DFT (PBE) predicts that cubic ScHfMn4 (space group F-43m) has an electronic DOS in a window of about ±0.2 eV centered on the Fermi energy of 1.078 states/eV per atom, a DOS spin polarization near EF of 45.59 % and a max. atomic spin moment ms of 0.703 μ_B.
revTPSS predicts that orthorhombic Cu6InBi (space group Pmm2) has an electronic DOS in a window of about ±0.2 eV centered on the Fermi energy of 0.276 states/eV per atom.
DFT-LDA predicts that hexagonal Co4GeSi (space group P-6m2) (at 2.5 GPa) has an electronic DOS in a window of about ±0.2 eV centered on the Fermi energy of 1.002 states/eV per atom.
rev-vdW-DF2 gives Ga2BiBr (space group P-6m2) (on the lattice of Ga2BiI) an electronic DOS in a window of about ±0.2 eV centered on the Fermi energy of 0.246 states/eV per atom.
AM05 predicts that cubic NbRu2Al (space group Fm-3m) has an electronic DOS in a window of about ±0.2 eV centered on the Fermi energy of 0.082 states/eV per atom.
DFT (PBEsol) predicts that rhombohedral PbSi3 (space group R3m) (using the SnSi3 cell parameters) has an electronic DOS in a window of about ±0.2 eV centered on the Fermi energy of 0.126 states/eV per atom.
vdW-DF-cx predicts that orthorhombic ScTaGe4 (space group F222) has an electronic DOS in a window of about ±0.2 eV centered on the Fermi energy of 0.350 states/eV per atom.
DFT-LDA gives delta-HfN an electronic DOS in a window of about ±0.2 eV centered on the Fermi energy of 0.302 states/eV per atom and a ⟨vF⟩ of 10.99 10⁵ m/s.
DFT (PBE) gives orthorhombic Cu3AsP2Cl2 (space group Fmm2) (at 6 GPa) an electronic DOS in a window of about ±0.2 eV centered on the Fermi energy of 0.284 states/eV per atom.
r2SCAN meta-GGA gives tetragonal CoAgZn2 (space group P4/mmm) (ε_biax = +0.5% in the (001) plane) (remark: doubtful) an electronic DOS in a window of about ±0.2 eV centered on the Fermi energy of 0.441 states/eV per atom.
AM05 predicts that cubic Mo3Al (space group Fm-3m) has an electronic DOS in a window of about ±0.2 eV centered on the Fermi energy of 0.815 states/eV per atom and a ⟨vF⟩ of 4.552 10⁵ m/s.
DFT (PBE) predicts that TiN (space group Fm-3m) (on the lattice of HfN) has an electronic DOS in a window of about ±0.2 eV centered on the Fermi energy of 0.581 states/eV per atom and a ⟨vF⟩ of 5.499 10⁵ m/s.
DFT (PBE) predicts that tetragonal SnGeSi2P4 (space group I-4) has an electronic DOS in a window of about ±0.2 eV centered on the Fermi energy of 0.323 states/eV per atom.
DFT-LDA gives TiVMoN3 (space group P3m1) (at 2 GPa) an electronic DOS in a window of about ±0.2 eV centered on the Fermi energy of 0.501 states/eV per atom.
optB88-vdW gives monoclinic Ni3Sn2Sb2 (space group C2/m) an electronic DOS in a window of about ±0.2 eV centered on the Fermi energy of 0.479 states/eV per atom.
PW91 predicts that Rb2PdAgF6 (space group I4/mmm) has an electronic DOS in a window of about ±0.2 eV centered on the Fermi energy of 0.367 states/eV per atom.
PBE+D3(BJ) predicts that hexagonal TaMoS2Se2 (space group P-6m2) (ε_biax = -1% in the (0001) plane) has an electronic DOS in a window of about ±0.2 eV centered on the Fermi energy of 0.479 states/eV per atom, a ΔE vs. the undeformed cell of 3.197 meV/atom and an average in-plane normal stress (+ tensile, − compressive) of -2.478 GPa.
DFT (PBEsol) predicts that B2 ScAl (ε_biax = +1.5% in the (111) plane) has an electronic DOS in a window of about ±0.2 eV centered on the Fermi energy of 0.421 states/eV per atom, a ⟨vF⟩ of 4.510 10⁵ m/s, a ΔE vs. the undeformed cell of 5.537 meV/atom and an average in-plane normal stress (+ tensile, − compressive) of 3.023 GPa.
AM05 gives Co2Ni2GeSi3 (space group Pm) an electronic DOS in a window of about ±0.2 eV centered on the Fermi energy of 0.363 states/eV per atom.
DFT (PBE) gives B2 TiRu (space group Pm-3m) an electronic DOS in a window of about ±0.2 eV centered on the Fermi energy of 0.256 states/eV per atom and a ⟨vF⟩ of 7.064 10⁵ m/s.
DFT (PBEsol) gives PbNaO2 (space group P4/mmm) an electronic DOS in a window of about ±0.2 eV centered on the Fermi energy of 0.179 states/eV per atom, a ⟨vF⟩ of 7.629 10⁵ m/s, a Voigt–Reuss–Hill shear modulus of 56.19 GPa, an E_Hill of 142.8 GPa, an elastic modulus C11 of 163.4 GPa and an elastic modulus C12 of 72.52 GPa.
revTPSS gives bcc Nb an electronic DOS in a window of about ±0.2 eV centered on the Fermi energy of 1.496 states/eV per atom, a ⟨vF⟩ of 5.688 10⁵ m/s, a Drude plasma energy ħω_p averaged over directions of 9.276 eV and a ρ × λ (directional average) of 3.906 10⁻¹⁶ Ω m². Experimentally, Nb (Im-3m) has a plasma energy of 7.91 eV (from infrared Drude fit, optical) and a product of resistivity and mean free path of 3.72 10⁻¹⁶ Ω m² (the material constant of Mayadas et al.).
r2SCAN meta-GGA predicts that tetragonal VCoSi2 (space group P4/mmm) has an electronic DOS in a window of about ±0.2 eV centered on the Fermi energy of 0.742 states/eV per atom and a ⟨vF⟩ of 2.391 10⁵ m/s.
SCAN predicts that trigonal SnNbMoSe6 (space group P3m1) (at 8 GPa) has an electronic DOS in a window of about ±0.2 eV centered on the Fermi energy of 0.355 states/eV per atom.